Ni2GeAs2TeO12 (P312) by HSE06 → formation energy -1.2 eV/atom
Rb6Al3H4F11 (Pmmm) by r²SCAN → formation energy -2.7 eV/atom
Li9WN5 (I-4) by r²SCAN → formation energy -0.8 eV/atom
LiMg3Zr4N8 (P-4m2) by r²SCAN → formation energy -1.5 eV/atom
RbTlCuNbOTe3 (P21/c) by r²SCAN → formation energy -1.0 eV/atom
ReIrAl3 (P4/mmm) by r²SCAN → formation energy -0.6 eV/atom
Ca8Mo7O28(BO3) (P1) by r2SCAN+U → formation energy -2.6 eV/atom
Sc3Rh2Pt7 (P4/mmm) by r²SCAN → formation energy -1.0 eV/atom
CdZnBe2Te4 (I-4) by r²SCAN → formation energy -0.5 eV/atom
RaZnAlSbTe2 (P2221) by r2SCAN+D4 → formation energy -0.8 eV/atom
KSr5Ca5GdZn6Bi12 (Cm) by r2SCAN+rVV10 → formation energy -0.8 eV/atom
Rb9Sc8O16 (Pmm2) by r2SCAN+rVV10 → formation energy -2.8 eV/atom
Gd(OH)Se (P21/m) by r²SCAN → formation energy -2.1 eV/atom
Pt2Al3 (P-3m1) by r²SCAN → formation energy -1.1 eV/atom [measured: formation enthalpy -475 kJ/mol (quoted from the de Boer and Pretorius compilations)]
LiNi8Ga3O16 (Pm) by r²SCAN → formation energy -1.4 eV/atom
Cu16Zn7GeSi8Te16S16 (P2) by r2SCANh → formation energy -0.4 eV/atom